formula, symmetry, case, functional, "computed direct gap E_g,dir [eV]", observed
NbScO₄, P4̄m2, 8 GPa, GW (G0W0 from PBE), 3.312, "NbScO4 (P2/c): optical gap = 4.8 eV (from a fit with excitons, not a Tauc plot, at room temperature, by diffuse reflectance, on a powder)"
ordered Ge₀.₁Si₀.₉, Cm, -, HSE06@PBE, 1.515, -
GaScCu₂O₄, P3̄m1, -, GW (G0W0 from PBE), 2.861, -
GaAl₂ScO₆, R3, -, DFT-HSE06, 6.647, -